We ran PBEsol on CsGeI3 in P4/mbm and found that its calculated VBM–CBM gap is 0.60 eV. When CsGeI3 (R3m) is measured, the band gap is 1.6 eV.

When the (100) LaCeO$_2$Te surface in I4mm (4.1 Å thick) is calculated with PBE, the average nearest-neighbor distance ⟨d$_{NN}$⟩ is 2.436 Å, the slab thickness d between the centres of the outermost atoms is 3.737 Å and the minimum nearest-neighbour distance is 2.213 Å.

We ran LDA on FePd$_3$ in Pmmm and found that its total magnetic moment per atom is 1.01 μB/atom. Experimentally, FePd3 (Pm-3m) has a saturation moment per atom of 1.147 μB (experimental moment per unit cell).

When the (010) AlNbO$_4$ surface in Pnc2 (11.5 Å thick) is calculated with r2SCAN, the IP is 7.59 eV.

When the point defect Bi$_{Sn}$ in SnGe$_2$ in P-3m1 (1 in every 8 substituted) is calculated with LDA (remark: doubtful: it includes the strain energy of another functional's geometry), the energy of substitution is 0.63 eV.

When the point defect Vac$_{O}^{0}$ (site 2 of 4) in CdZnW$_2$O$_8$ in P2 (supercell size: 24 atoms) is calculated with PBEsol, the calculated widest DOS gap near the Fermi level E$_F$ is 1.464 eV and the calculated occupied-unoccupied gap is 1.464 eV.

When the point defect Vac$_{Zn}^{0}$ (next to 4 Se) in Zn$_3$SSe$_2$ in P6$_3$mc (supercell size: 36 atoms) is calculated with PBE+D3(BJ), the calculated widest DOS gap near the Fermi level E$_F$ is 1.216 eV and the calculated occupied-unoccupied gap is 0.000 eV.

We ran PBE on the (111) surface of PdPt3 in Pm-3m (11.4 Å film) and found that its surface energy per unit area is 1.51 J/m^2.

When a two-dimensional (2D) nanosheet of 2H beta-GaSe (4-layer-thick film) is calculated with HSE06@PBE, the conduction band minimum below the vacuum level is 3.79 eV. When GaSe (phase not stated) is measured, the electron affinity is 3.35 eV.

We ran PBEsol on Ge2SSe in Pmc21 and found that its average electron effective mass is 0.24 m₀.

We ran PBE on Ti3HfCN3 in R3m and found that its cell parameter a is 3.086 Å and its unit-cell edge length c is 30.05 Å.

We ran LDA on the point defect B$_{C}$ in Nb$_2$CN in Imm2 (25% B doping) and found that its DOS within ~0.4 eV of E$_F$ is 0.603 states/eV per atom.

We ran PBE on the point defect Vac$_{W}^{0}$ (6-fold site) in CuGaW$_2$O$_8$ in P2 (supercell size: 24 atoms) and found that its net spin magnetisation per cell is 2 μB and its largest local magnetic moment (spin contribution) is 0.461 μB.

We ran rev-vdW-DF2 on Sb$_3$GaSe$_3$STe$_2$ in Cm and found that its excess enthalpy over a mechanical mixture of Cm Sb$_3$GaSe$_4$Te$_2$ and Cm Sb$_3$GaS$_4$Te$_2$ is 3.248 meV/atom.

We ran PBE on the point defect Br$_{Cl}$ in hexagonal LaCl$_3$ in P6$_3$/m (1 in every 18 substituted) and found that its cell parameter a is 7.606 Å, its unit-cell edge length c is 4.380 Å, its doped-site bond distance d$_{avg}$, averaged over the 11 nearest neighbours is 3.389 Å and its volume change per atom is 0.990 %.

We ran PBEsol on the (110) FeNiB surface in Fmmm (3.6 Å thick) and found that its WF is 4.61 eV.

When a two-dimensional (2D) nanosheet of PtSTe in P6$_3$mc (2-layer-thick film) is calculated with PBE+D3(BJ) (remark: doubtful), the WF is 4.22 eV.

When Cs$_3$KBr$_4$ in Im-3m is calculated with SevenNet-l3i5 (machine-learned potential), the volume per atom is 40.5 Å³/atom.

When the point defect Au$_{Ag}$ in Li$_2$AgSn in F-43m (1 in every 8 substituted) is calculated with rVV10, the DOS within ~0.4 eV of E$_F$ is 0.257 states/eV per atom.

We ran PBE+D3(BJ) on a two-dimensional (2D) nanosheet of Ga$_2$TeSe in P6$_3$mc (4-layer-thick film) and found that its calculated VBM–CBM gap is 0.36 eV. Measurements on GaTe0.5Se0.5 (alloy, monoclinic, C2/m) find a band gap of 1.8 eV (nanostructure, photoluminescence).

When the point defect Vac$_{S}^{0}$ in Sr$_4$Se$_3$S in Pm-3m (32-atom simulation cell, with respect to the elemental phases) is calculated with r2SCAN+rVV10 (remark: doubtful: it includes the strain energy of another functional's geometry), the formation enthalpy is 5.42 eV.

When the (001) Pd$_4$Se surface in P-42$_1$c (11.3 Å thick) is calculated with PBEsol, the average nearest-neighbor distance ⟨d$_{NN}$⟩ is 2.445 Å, the slab thickness d between the centres of the outermost atoms is 9.739 Å and the minimum nearest-neighbour distance is 2.413 Å.

When a two-dimensional (2D) nanosheet of Hf$_2$ZrTiS$_8$ in P2/m (3-layer-thick film) is calculated with r2SCAN+D3(BJ), the cleavage energy is 0.37 J/m^2.

When La$_8$O$_4$Se$_7$S in P1 is calculated with PBEsol, the mean interatomic distance between sulfur and its 4 nearest neighbouring atoms is 2.945 Å.